| Formula | Symmetry | System | expt. | Theory | Computed band gap [eV] |
|---|---|---|---|---|---|
| CaPb2O5 | P-1, #2 | - | - | MGGAC | 1.2 |
| Si3CSe8 | C2, #5 | - | - | PBEsol+D3(BJ) | 1.5 |
| SnCdSe2 | P3m1, #156 | - | - | B1WC | 1.0 |
| Mn2SiGe | P21, #4 | - | - | DFT-HSE06 | 0.0 |
| elpasolite Cs2NaSmCl6 | - | - | Cs2NaSmCl6 (Fm-3m): optical gap = 4.71 eV (nanostructure, UV-vis absorption) | r2SCAN-L | 0.0 |
| Ta3Zr2Fe2 | C2/m, #12 | under biaxial strain of +2.4% in the (001) plane | - | vdW-DF2 | 0.0 |
| Au3Cd4 | I4/mmm, #139 | in the Au3Ag4 lattice | - | DFT-r2SCAN | 0.0 |
| Y2GeO5 | C2/c, #15 | - | - | SCAN | 4.6 |